Computed values

formula; symmetry; case; measured; theory; remark; result
orthorhombic Th4CaAs5; Immm; -; -; the Boltzmann equation for a metal (on r2SCAN's electron-phonon coupling, with PBEsol's spin-orbit correction); -; "mean free path of electrons at 300 K in r2SCAN, with any correction for spin-orbit coupling 7.8 nm; phonon-limited resistivity at 300 K in r2SCAN, with any correction for spin-orbit coupling 28.38 μΩ cm; resistivity at 300 K of a square wire 8 nm wide in r2SCAN, with any correction for spin-orbit coupling 33.0 μΩ cm; Drude lifetime of the electrons at 300 K in r2SCAN, with any correction for spin-orbit coupling 12.4 fs; ratio of the highest to the lowest resistivity by direction 1.83; phonon-limited resistivity at 300 K along the best direction 23.34 μΩ cm"
monoclinic ZnWO4 (zinc tungstate); P2/c; -; formation enthalpy = -293 kcal/mol (298 K); r2SCANh; -; energy of formation -2.13 eV per atom
tetragonal TiHf2O6; P4_2/mnm; -; -; Boltzmann equation in r2SCAN; -; "share of the lattice thermal conductivity that is tunnelling between modes at 300 K by the Boltzmann equation in r2SCAN 7.58 %; ratio of the best direction's lattice thermal conductivity to the worst's at 300 K by the Boltzmann equation in r2SCAN 1.16; lattice thermal conductivity in its worst direction at 300 K by the Boltzmann equation in r2SCAN 7.11 W/(m K); mean width of the phonons, as a share of their frequency, at 300 K by the Boltzmann equation in r2SCAN 3.17 %; mean lattice thermal conductivity in r2SCAN at 300 K 7.5 W/(m K)"
Ga2SbP; I-42d; -; -; derived from AMSET without the carriers' screening of phonons (r2SCAN's bands fitted to HSE06's, with spin-orbit coupling), and from the phonons' Boltzmann equation (r2SCAN+rVV10); -; peak figure of merit with holes at 600 K for the lattice scaled from 300 K 0.16
orthorhombic TaSr3As3O; Pnma; (001) surface plane; -; r2SCAN+rVV10; -; surface energy 0.49 J/m²
monoclinic V4SnO12; C2; -; -; HSE06; -; calculated band gap 4.21 eV
rhombohedral Ti3NiS6; R-3; -; -; r2SCAN; -; bulk modulus 68 GPa
tetragonal BaU2O7 (barium diuranate); I4_1/amd; -; -; AMSET without the carriers' screening of phonons (r2SCAN's bands fitted to HSE06's, with spin-orbit coupling); -; "share of polar phonons in the pure crystal's scattering of electrons at 900 K 100 %; ratio of the best axis's peak power factor with electrons at 900 K by AMSET to the worst axis's at that doping 8.5; peak power factor with electrons at 900 K by AMSET along the best axis 0.9 μW/(cm K²); conductivity with 10¹⁹ electrons per cm³ at 900 K by AMSET 0.00 S/cm; mobility with 10¹⁹ electrons per cm³ at 900 K by AMSET 0.0 cm²/(V s)"
orthorhombic WHfSi; Pnma; -; -; r2SCAN, for the best-conducting or the mean polarisation; above a zero of ε1 at 1.45 eV that is too damped to count; energy of the lowest plasmon for the best-conducting or the mean polarisation 21.53 eV
rhombohedral In2Mg3Se6; R3; -; -; HSE06; -; "calculated least direct gap 2.00 eV; calculated band gap with spin-orbit coupling 1.95 eV"
cubic Sr4SiP4; P-43n; -; -; DD-RSH-CAM with spin-orbit coupling; -; calculated band gap 2.17 eV
tetragonal Ga2AgAsSe2; I-4m2; (116) surface plane; -; r2SCAN; -; surface energy 0.43 J/m²
B2 CuPd; -; -; -; r2SCAN; -; "density 10.67 g/cm³; energy above competing phases -15 meV/atom; cohesive energy 4.12 eV/atom; states at Fermi level 0.55 per eV per atom"
cubic AlPtSc4; F-43m; -; -; r2SCAN; -; "root-mean-square Fermi velocity 1.33 10⁵ m/s; plasma frequency along a 1.30 eV; plasma frequency along b 1.30 eV; plasma frequency along c 1.30 eV"
tetragonal In3CuMg4; P4/mmm; -; -; r2SCAN; -; "density 5.04 g/cm³; energy above competing phases 27 meV/atom; cohesive energy 2.35 eV/atom; states at Fermi level 0.35 per eV per atom"
monoclinic Zr2Na5F13; C2/m; -; -; r2SCAN; -; "shear modulus 24 GPa; Young's modulus 61 GPa"
LaHgSn2; P4/mmm; (111) surface; -; r2SCAN; -; work function 3.73 eV
lautite (CuAsS); -; -; formation enthalpy = -64.3 kJ/mol (at 298 K, by electromotive force measurements); r2SCAN+rVV10; -; energy of formation -0.24 eV per atom
CdSiSb2; I-42d; -; -; perturbation theory (r2SCAN); -; electronic permittivity, as AMSET was given it 14.6
monoclinic V5C2; C2/c; -; -; r2SCAN with the coupling to phonons; -; Sommerfeld coefficient γ in r2SCAN 7.24 mJ/(mol K²)
tetragonal TlPd6Mn; I4mm; (112) surface plane; -; r2SCAN; -; surface energy 1.43 J/m²
tetragonal SnAlLiS4; I-4; -; -; HSE06; -; calculated least direct gap 3.27 eV
LiNbO3-type magnesium metastannate; -; -; MgSnO3 (phase not stated): thermal conductivity = 0.0761 W/(cm K) (317.3 K, bulk density 5.18 g/cm3, water absorption 0.26%), thermal conductivity = 0.0808 W/(cm K) (321.7 K, bulk density 5.18 g/cm3, water absorption 0.26%); r2SCAN; -; "lattice thermal conductivity along a at 300 K by the Boltzmann equation in r2SCAN 16.54 W/(m K); lattice thermal conductivity along b at 300 K by the Boltzmann equation in r2SCAN 16.54 W/(m K); lattice thermal conductivity along c at 300 K by the Boltzmann equation in r2SCAN 20.48 W/(m K); free path beyond which half of the heat is carried at 300 K by the Boltzmann equation in r2SCAN 90.7 nm; mean lattice thermal conductivity with one isotope of each element at 300 K by the Boltzmann equation in r2SCAN 18.34 W/(m K); share of the heat-carrying phonons' scattering that is by four-phonon collisions at 300 K by the Boltzmann equation in r2SCAN 2.8 %"
orthorhombic WHo3B7; Cmcm; -; -; r2SCAN; 4f moments left out; net moment 0.00 μB per atom